Experimentally, HgTe (zinc blende, F-43m) has a highest zone-centre phonon of 116 cm⁻¹ (film, 1.5 K, resonant Raman scattering). We ran Stillinger-Weber (force field) on wurtzite HgTe (P63mc) (-0.75% (11-20) biaxial strain) (remark: without LO-TO splitting) and found that its highest zone-center phonon frequency is 172 cm-1.
We ran MACE-MPA-0 (machine-learned potential) on Ti2PtPdSi4 (Pm) (-3.6% (100) biaxial strain, out-of-plane dimension fixed) (remark: doubtful: it relaxed to a cell whose proportions differ from the given one's by over 8%) and found that its energy relative to the unstrained cell is 27.77 meV/atom and its mean in-plane stress, positive in tension is -8.432 GPa.
When W3MoS8 (Imm2) (-3% [100] uniaxial strain) is calculated with PET-MAD-S 1.6+D3(BJ) (machine-learned potential), the volume is 17.6 Å³/atom.
Experimentally, Cs2PtI6 (Fm-3m) has a volume of 40.73 Å³/atom (diffraction). We ran DFT-PBE on vacancy-ordered double perovskite Cs2PtI6 and found that its volume is 45.3 Å³/atom.
We ran DFT-PBEsol on InTlBi2 (P3m1) (at p = 1.5 GPa) and found that its change in volume is -4.011 %.
When HfO2 (phase not stated) is measured, the band gap is 5.5 eV (approximate). When rutile HfO2 is calculated with HSEsol, the calculated band gap is 5.59 eV.
When ScInGeS (P3m1) is calculated with vdW-DF-cx (remark: without LO-TO splitting), the highest zone-center phonon frequency is 277 cm-1.
We ran DFT-PBE on V2CN (P-3m1) (no spin) and found that its density of states within about 0.4 eV of the Fermi level is 0.736 states/eV per atom.
When Ca2MgPbGe2 (P-4m2) (P-4m2-ordered, unlike-pair fraction 33%) is calculated with MACE-MPA-0 (machine-learned potential), the energy relative to the P-4m2 order with 100% unlike pairs is 124.4 meV/atom.
When Cs2LiGaCl6 (Fm-3m) is calculated with DFT-PBEsol, the lowest optical phonon at the zone centre (negative if imaginary) is 56.86 cm⁻¹.
When WAl4 (Cm) (+1% biaxial strain in the (010) plane) is calculated with PET-OMat-S (machine-learned potential), the volume is 16.4 Å³/atom.
We ran optB88-vdW on Sn4SSeTe2 (P2/m) and found that its formation energy is -0.39 eV/atom.
When TaNbAl6 (P4/mmm) is calculated with RPBE, the density of states within about 0.2 eV of the Fermi level is 0.131 states/eV per atom.
Experiment gives KBiS2 (R-3m) a band gap of 1.55 eV (powder, diffuse reflectance). When KBiS2 (R-3m) is calculated with DFT-PBE, the calculated band gap is 1.50 eV.
When Sr2HfZrO6 (P4/mbm) is calculated with DFT-PBEsol (remark: doubtful: it includes the strain energy of another functional's geometry), the energy relative to the I4/m order is 0.124 meV/atom.
When InVC2 (R3m) (+1.5% (11-20) biaxial strain) is calculated with DFT-PBE, the calculated smallest direct gap is 1.190 eV.